| Formula | Symmetry | System | measured | Method | Mean atomic volume [Å³ per atom] |
|---|---|---|---|---|---|
| Ca4TiN4 | No. 218 | no spin | Ca4TiN4 (P-1): volume = 15.77 Å³/atom (diffraction) | DFT-r2SCAN | 14.9 |
| CdZnGe2N4 | No. 7 | - | - | HSE06+D3 | 11.9 |
| Ni3Pd | I4/mmm | - | - | DFT-r2SCAN | 11.7 |
| LiHf2S3 | No. 70 | - | - | DFT-r2SCAN | 16.9 |
| Cu5V12O30 | C2/m | - | - | DFT-r2SCAN | 11.3 |
| CsCo24Ge26 | No. 191 | - | - | DFT-r2SCAN | 14.9 |
| Zn3Be8GaTe12 | No. 1 | - | - | r2SCANh | 24.6 |
| La12GaSi5 | No. 71 | - | - | r2SCAN+rVV10 | 29.6 |
| NaLi11Cu6Sn6 | No. 156 | - | - | r2SCAN+rVV10 | 15.6 |
| AuAlI4 | No. 82 | - | - | DFT-HSE06 | 42.1 |
| VW8In | No. 139 | - | - | DFT-PBEsol | 16.3 |
| RaSiC3 | No. 191 | - | - | DFT-r2SCAN | 17.2 |